Simulation summary

Within DFT-HSE06, Ra$_{2}$AlSeBr$_{5}$ (Cc) is found to have a calculated least direct gap of 3.88 eV.
demicheleite-(I) (bismuth sulfoiodide) was studied in DFT-HSE06, where its calculated least direct gap equals 2.43 eV. As measured, it has a smallest direct gap of 1.63 eV (room-temperature photoluminescence peak).
Within DFT-HSE06, NaZn$_{2}$GaSe$_{4}$ (R$\bar{3}$m) is found to have a calculated least direct gap of 2.00 eV.
CaS·2H$_{2}$O (P4mm) was studied in DFT-HSE06, where its calculated least direct gap equals 4.89 eV.
Within r2SCAN+D4, (P$_{4}$H$_{4}$)(NH$_{3}$)$_{4}$ (I$\bar{4}$) is found to have a calculated least direct gap of 3.01 eV.
Within DFT-r2SCAN, SrCo$_{2}$AlO$_{6}$ (C2/m) is found to have a calculated least direct gap of 0.37 eV.
Within DFT-r2SCAN, Ni$_{2}$MnNbO$_{6}$ (P1) is found to have a calculated least direct gap of 1.10 eV.
ordered NaBeAs$_{0.5}$P$_{0.5}$ (Pmma) was studied in HSEsol, where its calculated least direct gap equals 2.11 eV, its density equals 2.91 g/cm³ and its energy above competing phases equals 5 meV/atom.
Within DFT-HSE06, LaYOSe2 (P21/m) is found to have a calculated least direct gap of 2.65 eV.
Within DFT-HSE06, CsSrF$_{3}$ (cesium strontium fluoride) (Im$\bar{3}$) is found to have a calculated least direct gap of 8.45 eV.
K$_{2}$HgPdF$_{6}$ (Fm$\bar{3}$m) was studied in DFT-HSE06, where its calculated least direct gap equals 2.71 eV and its density equals 4.80 g/cm³.
BaSbO$_{3}$ (R$\bar{3}$) was studied in DFT-HSE06, where its calculated least direct gap equals 2.73 eV. In experiments on BaSbO3 (breathing-distorted cubic perovskite, Fm-3m), the smallest direct gap is 2.54 eV (powder, 300 K, diffuse reflectance spectroscopy).
Within r2SCAN+U, Ag$_{3}$Cr$_{2}$F$_{12}$ (P$\bar{3}$) is found to have a calculated least direct gap of 0.72 eV.
TlCdCl$_{3}$ (thallium cadmium chloride) (Pnma) was studied in DFT-HSE06, where its calculated least direct gap equals 4.38 eV.
Ru$_{2}$HfSi (Fm$\bar{3}$m) was studied in DFT-HSE06, where its calculated least direct gap equals 0.91 eV.
Bi$_{2}$O$_{2}$S (bismuth oxysulfide) (Pnma) was studied in DFT-HSE06, where its calculated least direct gap equals 2.01 eV.
LuYTaVO$_{8}$ (C2) was studied in DFT-HSE06, where its calculated least direct gap equals 4.21 eV.
Within DFT-HSE06, SrAlBO$_{4}$ (I$\bar{4}$) is found to have a calculated least direct gap of 6.39 eV.
Cs$_{3}$Sb$_{7}$ (Cm) was studied in HSEsol, where its calculated least direct gap equals 1.85 eV, its density equals 4.48 g/cm³ and its energy above competing phases equals 47 meV/atom.
Within DFT-HSE06, orthorhombic copper zinc silicon sulfide is found to have a calculated least direct gap of 2.67 eV. Measurements on it find a smallest direct gap of 3.32 eV (wurtz-stannite, 300 K).
Within DFT-HSE06, K$_{2}$AgAuI$_{6}$ (C2/m) is found to have a calculated least direct gap of 1.15 eV.
Within HSE06+D3, ZrSe$_{2}$ (zirconium diselenide) (P$\bar{3}$m1) is found to have a calculated least direct gap of 1.55 eV, a density of 5.80 g/cm³ and an energy above competing phases of -86 meV/atom. As measured, it has a smallest direct gap of 1.61 eV and a density of 5.47 g/cm³.
InS (Pnnm) was studied in DFT-r2SCAN, where its calculated least direct gap equals 2.12 eV. In the lab, InS (Pnnm) shows a smallest direct gap of 2.45 eV (single crystal, 290 K, electroreflectance).
halite (sodium chloride) was studied in PBE0, where its calculated least direct gap equals 7.18 eV and its density equals 2.15 g/cm³. Experimentally, NaCl (Fm-3m) has a band gap of 9.0 eV (approximate, optical absorption) and a density of 2.165 g/cm³ (rock salt).
Within r2SCAN+D4, C3H3S2I (P21/m) is found to have a calculated least direct gap of 1.55 eV.
Within DFT-r2SCAN, ordered K$_{0.5}$Li$_{0.5}$N$_{3}$ (I4/mcm) is found to have a calculated least direct gap of 4.61 eV.
Within DFT-HSE06, LiLuO$_{2}$ (I4$_{1}$/amd) is found to have a calculated least direct gap of 5.87 eV.
CrRuSbO$_{6}$ (P4$_{2}$nm) was studied in r2SCAN+U, where its calculated least direct gap equals 0.62 eV.
RaPtI6 (C2/c) was studied in DFT-HSE06, where its calculated least direct gap equals 1.55 eV.
Lu$_{2}$AgAuTe$_{4}$ (P2$_{1}$) was studied in DFT-HSE06, where its calculated least direct gap equals 1.56 eV.
Within r2SCANh, KCu$_{3}$O$_{4}$ (P4/mmm) is found to have a calculated least direct gap of 2.27 eV and a density of 4.24 g/cm³.
Y$_{2}$CuSe$_{3}$Br (P3m1) was studied in DFT-HSE06, where its calculated least direct gap equals 2.26 eV.